Simulation summary

Q: What does r2SCAN give for AuInSe2 (space group R-3m)?
A: The volume is 27.6 Å³/atom.

Task: estimate the r2SCAN result for Ca4TeSF4 (space group #65).
Answer: volume 18.2 Å³/atom

Q: What does r2SCAN give for MoAu4 (space group #139)?
A: The volume is 17.0 Å³/atom.

Q: What does PBEsol give for In3Al4AsBi6 (space group R3m)?
A: The volume is 33.1 Å³/atom.

Q: What does r2SCAN+rVV10 give for Ga3B4N4P3 (space group R3m) (at 1.5 GPa)?
A: The volume is 11.1 Å³/atom.

Task: estimate the MACE-MPA-0 (machine-learned potential) result for CuBC4N4 (space group #215).
Answer: volume 15.4 Å³/atom

Q: What does r2SCAN give for A15 Mo3Al (space group #223) (under uniaxial strain of +1% in the [111] direction)?
A: The volume is 15.2 Å³/atom.

Q: What does r2SCAN give for MoPt2Cd (space group #123)?
A: The volume is 16.1 Å³/atom.

Task: estimate the r2SCAN result for Ta2InSe2S2 (space group #9) (Cc-ordered, unlike-pair fraction 57%).
Answer: volume 23.9 Å³/atom

Q: What does PBEsol give for GdY3Cu2O8 (space group Amm2) (+2% uniaxial strain along [010])?
A: The volume is 12.3 Å³/atom.

Task: estimate the PBEsol result for BaSrMg2In6 (space group #21) (-4.5% isotropic strain within the (001) plane).
Answer: volume 26.3 Å³/atom

Task: estimate the PET-MAD-S 1.6+D3(BJ) (machine-learned potential) result for SiBr4 (space group I-43m).
Answer: volume 38.1 Å³/atom
In experiments on SiBr4 (P21/c), the volume is 33.91 Å³/atom (147 K, diffraction).

Task: estimate the PBEsol result for Sc2Al3BN6 (space group #146) (+3% isotropic strain within the (0001) plane).
Answer: volume 10.8 Å³/atom

Q: What does r2SCAN give for Hf4NiSb (space group #124)?
A: The volume is 20.1 Å³/atom.

Task: estimate the PBEsol result for Nb7Ni6 (space group R-3m) (+1% uniaxial strain along [1-100]).
Answer: volume 14.1 Å³/atom

Task: estimate the HSE06 result for Ca2ZrPdO6 (space group #225).
Answer: volume 12.5 Å³/atom

Task: estimate the PBEsol result for SnGe2SeTe2 (space group #8) (under uniaxial strain of -0.75% in the [010] direction).
Answer: volume 26.3 Å³/atom

Q: What does r2SCAN give for Ta3Si (space group #82)?
A: The volume is 16.8 Å³/atom.

Task: estimate the r2SCAN+D3(BJ) result for C16H6N4O4 (space group #4) (pressure: 1.5 GPa).
Answer: volume 9.7 Å³/atom
Measurements on C16H6N4O4 (P21) at ambient pressure find a volume of 10.83 Å³/atom (100 K, diffraction).

Q: What does r2SCAN give for Ba2TlSbO6 (space group #123) (P4/mmm-ordered, unlike-pair fraction 33%)?
A: The volume is 15.2 Å³/atom.

Q: What does LDA give for SrMnPb (space group P4/nmm) (remark: not the ground state)?
A: The volume is 26.2 Å³/atom.

Q: What does r2SCAN+rVV10 give for Li2ReBr6 (space group #162) (remark: not the ground state)?
A: The volume is 25.6 Å³/atom.

Q: What does rigid-ion Morse (force field) give for Ni2SiO4 (space group Fd-3m) (-1.5% uniaxial strain along [111])?
A: The volume is 9.4 Å³/atom.
In experiments on unstrained Ni2SiO4 (Fd-3m), the volume is 9.30 Å³/atom (293 K, diffraction).

Q: What does MACE-MPA-0 (machine-learned potential) give for UAsTe (space group #129) (+1.5% isotropic strain within the (001) plane)?
A: The volume is 25.3 Å³/atom.
In the lab, unstrained UAsTe (P4/nmm) shows a volume of 25.36 Å³/atom (diffraction).

Q: What does r2SCAN give for MoWSi4 (space group P4/nmm)?
A: The volume is 13.4 Å³/atom.

Task: estimate the r2SCAN+D3(BJ) result for WCl3Br (space group #12) (pressure: 1.5 GPa).
Answer: volume 22.9 Å³/atom

Task: estimate the HSE06+D3(BJ) result for VWS2Se2 (space group #164).
Answer: volume 17.6 Å³/atom

Task: estimate the PBEsol result for Hf2ZrMoN2 (space group Amm2).
Answer: volume 14.3 Å³/atom

Task: estimate the PBEsol result for Pb4Sn4SeTe7 (space group #160) (pressure: 6 GPa).
Answer: volume 28.5 Å³/atom

Q: What does rev-vdW-DF2 give for LaInSe3 (space group #160)?
A: The volume is 31.1 Å³/atom.

Q: What does rigid-ion Morse (force field) give for Mg4Zn3O7 (space group #160) (-3% isotropic strain within the (11-20) plane)?
A: The volume is 9.0 Å³/atom.

Task: estimate the PBEsol result for CsScMnBr6 (space group P312).
Answer: volume 36.4 Å³/atom